Computed values

Formula; Symmetry; Functional; Mean atomic volume [Å^3/atom]; observed
CsNaAl2I8; P-3; r²SCAN+rVV10; 41.2; -
Ag2 Ba1 S2 Se2 Si1; C2, No. 5; r²SCAN+rVV10; 24.2; -
Cl8 Cu2 Na1 Te1; P-1, No. 2; r²SCAN+rVV10; 24.4; -
Sm9Ga4; I4/m; r2SCAN; 27.8; volume 27.86 Å³/atom (diffraction)
Hf6 Ti1 Zr1; Amm2, No. 38; r2SCAN; 21.9; -
Ba1 Ga3 Mg2; Cmcm, No. 63; r2SCAN; 24.4; -
Br2 S2 V1; C2/m, No. 12; r²SCAN+rVV10; 23.2; -
Cd1 F6 Mg1 Rb2; Fm-3m, No. 225; r2SCAN; 15.1; -
Ra1 Te2; C2/c, No. 15; r²SCAN+rVV10; 43.2; -
In1 Se4 Y8; I4/m, No. 87; r²SCAN+rVV10; 27.2; -
Ir2 Sn1 Y6; Immm, No. 71; r2SCAN; 26.4; -
O3 Sb2; C2/m, No. 12; r²SCAN+rVV10; 17.9; O3 Sb2 (Fd-3m): volume 17.10 Å³/atom (diffraction)